Calculated properties

| crystal | space group | case | experiment | functional | remark | result |
|---|---|---|---|---|---|---|
| TiMoRe2 | Fm-3m, no. 225 | (110) surface plane, slab thickness = 6.6 Å | - | PET-OMat-S (machine-learned potential) | - | surface energy 2.96 J/m2 |
| SnS2 | Fd-3m, no. 227 | - | SnS2 (P-3m1): smallest direct gap = 2.88 eV (optical measurement) | HSE06@PBE | - | calculated direct band gap 2.085 eV |
| TaGa2Al | - | (100) film, about 8 Å thick | - | optB86b-vdW | - | DOS within ~0.2 eV of EF 0.505 states/eV per atom |
| rock salt TiN | Fm-3m, no. 225 | (001) surface plane, slab thickness = 6.4 Å | - | LDA (VWN) | doubtful: it includes the strain energy of another functional's geometry | surface energy 1.76 J/m2 |